Computed values

We ran GGA-PBEsol on GeC3Si6 in Cm (-1% biaxial strain in the (001) plane) and found that its density of states within about 0.2 eV of the Fermi level is 0.145 states/eV per atom, its energy relative to the unstrained cell is 2.302 meV/atom and its mean in-plane stress, positive in tension is -2.413 GPa. When wurtzite HgTe in P63mc (+1.5% biaxial strain in the (11-20) plane) is calculated with PBE+D3(BJ), the volume is 35.5 Å³/atom. Experimentally, unstrained HgTe (F-43m) has a volume of 33.85 Å³/atom (diffraction). When TaNbC2 in P-6 is calculated with PET-OMAD-S (machine-learned potential), the volume is 12.0 Å³/atom. We ran GGA-PBE on Co₃CdN in Pm3̄m, #221 and found that its formation energy is 0.03 eV/atom.